First-principles data

r2SCAN+rVV10 run on LiSrSb in Pnma finished: density = 4.41 g/cm³, energy above competing phases = -86 meV/atom, cohesive energy = 3.26 eV/atom
r2SCAN run on CaAg2Cd9 in I4_1/amd, (210) facet finished: surface energy = 0.71 J/m²
r2SCAN run on TmTiGe in P4/nmm (remark: 4f moments left out) finished: largest atomic moment = 0.71 μB, magnetisation = 0.10 T, size of the spin polarisation at Fermi level = 34 %, lead of parallel spins over the best other order = 5 meV per magnetic atom
r2SCAN+rVV10 run on LaBiF6 in Amm2 finished: volume = 13.6 Å³ per atom
r2SCAN run on Y2Si3O3N4 in P-421m, (201) surface finished: surface energy = 1.80 J/m²
derived from diffusion Monte Carlo on cohesion (with LDA's fixed nodes) and from the RPA on formation and cohesion (on r2SCAN's orbitals) run on SrCa(CO3)2 in Pmc2_1 finished: shortfall of the RPA's cohesive energy = 0.32 eV per atom
r2SCAN run on Ni2Pd3 in C2/c finished: largest atomic moment = 1.07 μB, magnetisation = 0.47 T, size of the spin polarisation at Fermi level = 74 %, lead of parallel spins over the best other order = 34 meV per magnetic atom
diffusion Monte Carlo on cohesion (with LDA's fixed nodes, against r2SCAN+rVV10) run on MgAl2Te2S2 in R-3m finished: correction by diffusion Monte Carlo to the cohesive energy = -0.06 eV per atom
HSE06 run on Y3VO6 in R-3 finished: calculated band gap = 3.09 eV
r2SCAN run on IrB3 in P63/mmc finished: net magnetic moment = 0.00 μB per atom
r2SCAN run on SrPd2Ge2 in I4/mmm, (001) facet finished: surface energy = 0.97 J/m²
r2SCAN run on V5Mn4Os in P4/mmm, (215) facet finished: work function = 3.96 eV
r2SCAN run on Ba6Y2Ga4O15 in P2/c finished: net magnetic moment = 0.00 μB per atom
r2SCAN run on Zr2MnFe3 in P6_3/mmc finished: net magnetic moment = 1.22 μB per atom
r2SCAN run on Ca2NiAlO5 in Ima2, (110) facet finished: surface energy = 1.27 J/m²
r2SCAN run on bismuth oxysulphide in Pnnm finished: density = 8.87 g/cm³, energy above competing phases = -29 meV/atom, cohesive energy = 3.68 eV/atom
HSEsol run on strontium pyroniobate in Cmc2_1 finished: net magnetic moment = 0.00 μB per atom
r2SCAN run on Ti5B6 in Cmmm finished: density = 4.59 g/cm³, energy above competing phases = 3 meV/atom, cohesive energy = 6.46 eV/atom, states at Fermi level = 0.36 per eV per atom
r2SCAN run on Fe5Ga3Ge2 in Cmcm finished: formation energy = -0.05 eV per atom
r2SCAN run on Ta2BC in Pmmn finished: shear modulus = 210 GPa, Young's modulus = 515 GPa
r2SCAN run on Ti2NH in P3m1, (10-11) facet finished: surface energy = 1.80 J/m²
r2SCAN run on MgFe4Al in F-43m finished: largest atomic moment = 2.62 μB, magnetisation = 1.37 T, size of the spin polarisation at Fermi level = 34 %, lead of parallel spins over the best other order = 38 meV per magnetic atom
HSE06 run on CsLi2(OH)3 in P2_1/m finished: calculated band gap = 6.15 eV
r2SCAN run on KO3 in I4/mcm finished: volume = 16.4 Å³ per atom [expt.: volume 16.35 Å³/atom (diffraction)]
r2SCAN run on tetragonal PbVO3 finished: density = 7.44 g/cm³, energy above competing phases = 25 meV/atom, cohesive energy = 5.33 eV/atom
HSE06 run on Cu2SiSe3 in Cc finished: calculated least direct gap = 1.45 eV
r2SCAN+U run on CuTi2O5 in C2/c finished: volume = 10.6 Å³ per atom
the RPA on the volume (on r2SCAN's orbitals) run on orthorhombic MgSiN2 in Pna21 finished: volume by the RPA = 10.64 Å³ per atom
r2SCAN+U run on SmVO3 in Pnma finished: formation energy = -3.26 eV per atom
r2SCAN run on Ba2YFe3O8 in P4/mmm, (102) facet (remark: may be polar) finished: surface energy = 1.06 J/m²
r2SCAN run on Ti3GeO8 in C222 finished: net magnetic moment = 0.00 μB per atom
r2SCAN run on K3BAs2 in C2/c finished: shear modulus = 8 GPa, Young's modulus = 21 GPa